ScAuGe (P63mc), -3% biaxial strain in the (0001) plane by AM05 => volume per atom 17.6 Å³/atom; vs lab value: unstrained ScAuGe (P63mc): volume = 18.34 Å³/atom (diffraction)
rutile-type iridium(IV) oxide by PET-OMAD-S (machine-learned potential) => volume per atom 10.5 Å³/atom; vs lab value: volume = 10.68 Å³/atom (diffraction)
CsCl-type RhMg (Pm-3m) by rev-vdW-DF2 => volume per atom 14.9 Å³/atom; vs lab value: volume = 14.88 Å³/atom (diffraction)
half-Heusler titanium cobalt antimonide, pressure: 2 GPa by AM05 => volume per atom 16.2 Å³/atom
TlCl (Fm-3m) by MACE-MPA-0 (machine-learned potential) => volume per atom 35.0 Å³/atom; vs lab value: TlCl (Pm-3m): volume = 29.68 Å³/atom (diffraction)
Li2RhAl (F-43m) by LDA => volume per atom 12.8 Å³/atom; vs lab value: volume = 13.57 Å³/atom (diffraction)
TiSi₂C₃ (P3m1, #156), +0.75% isotropic strain within the (0001) plane by LDA => volume per atom 11.0 Å³/atom
MoWSi (F-43m, #216) by r2SCAN => volume per atom 17.6 Å³/atom
zinc monoselenide by PW91 => volume per atom 23.4 Å³/atom; vs lab value: volume = 22.76 Å³/atom (diffraction)
caesium auride (Pm-3m, #221), -2.4% uniaxial deformation along [001] by MACE-MPA-0 (machine-learned potential) => volume per atom 41.6 Å³/atom; vs lab value: unstrained CsAu (Pm-3m): volume = 38.71 Å³/atom (diffraction)
InBPSb (R3m), +3% biaxial strain in the (0001) plane by PBEsol => volume per atom 22.5 Å³/atom
PbFCl-type lanthanum sulfofluoride, -1.5% isotropic strain within the (001) plane by PET-MAD-S 1.6 (machine-learned potential) => volume per atom 18.8 Å³/atom; vs lab value: unstrained LaSF (P4/nmm): volume = 18.96 Å³/atom (diffraction)
2H-elemental silicon by GFN1-xTB (tight binding) => volume per atom 22.0 Å³/atom; vs lab value: Si (Fd-3m): volume = 20.02 Å³/atom (diffraction)
ZrTiC2 (P4/mmm) by PET-OMAD-S (machine-learned potential) => volume per atom 11.4 Å³/atom
ZnCuP (F-43m, #216) by PBEsol => volume per atom 14.6 Å³/atom
B2 cobalt monoaluminide (Pm-3m, #221) by LDA => volume per atom 11.0 Å³/atom
VZrN₂ (R-3m, #166) by PBEsol => volume per atom 10.1 Å³/atom
PbAu₃ (Pm-3m, #221) by r2SCAN => volume per atom 20.4 Å³/atom
CsO₃Cl (R3m, #160) by MS2 => volume per atom 20.1 Å³/atom; vs lab value: volume = 19.67 Å³/atom (298 K, diffraction)
ZnAlLi₂ (F-43m, #216), m/n superlattice, m = 1, n = 1 by r2SCAN => volume per atom 14.7 Å³/atom
boron monophosphide (P-6m2, #187) by GFN1-xTB (tight binding) => volume per atom 11.0 Å³/atom; vs lab value: BP (F-43m): volume = 11.68 Å³/atom (diffraction)
metallic silver, -0.75% isotropic strain within the (001) plane by r2SCAN => volume per atom 17.2 Å³/atom; vs lab value: unstrained Ag (Fm-3m): volume = 16.87 Å³/atom (diffraction)
fcc Ca (Fm-3m), at 1 GPa by PET-MAD-S 1.6 (machine-learned potential) => volume per atom 40.9 Å³/atom; vs lab value: Ca (Fm-3m) at ambient pressure: volume = 43.34 Å³/atom (diffraction)
rock-salt strontium monoxide by LDA => volume per atom 16.3 Å³/atom; vs lab value: volume = 17.01 Å³/atom (diffraction)
sodium indate (R-3m, #166), +0.5% uniaxial deformation along [0001] by LDA => volume per atom 12.0 Å³/atom
ZnBa (Pm-3m, #221) by PBEsol => volume per atom 31.6 Å³/atom
hcp Mg (P63/mmc), +1.5% biaxial strain in the (0001) plane by PBE => volume per atom 23.4 Å³/atom; vs lab value: unstrained Mg (P63/mmc): volume = 23.79 Å³/atom (diffraction)
gallium monoarsenide, +2.4% uniaxial deformation along [110] by PBEsol => volume per atom 23.3 Å³/atom; vs lab value: unstrained GaAs (F-43m): volume = 22.59 Å³/atom (diffraction)
Ti2AlCu (P4mm) by PET-OMat-S (machine-learned potential) => volume per atom 15.3 Å³/atom
InKS₂ (R-3m, #166) by PBE => volume per atom 24.8 Å³/atom; vs lab value: InKS2 (C2/c): volume = 27.91 Å³/atom (diffraction)
zinc-blende aluminum monophosphide (F-43m, #216), pressure: 3 GPa by PET-MAD-S 1.6 (machine-learned potential) => volume per atom 19.8 Å³/atom
GaTi₂ (P6₃/mmc, #194) by vdW-DF-C09 => volume per atom 15.8 Å³/atom; vs lab value: volume = 16.15 Å³/atom (diffraction)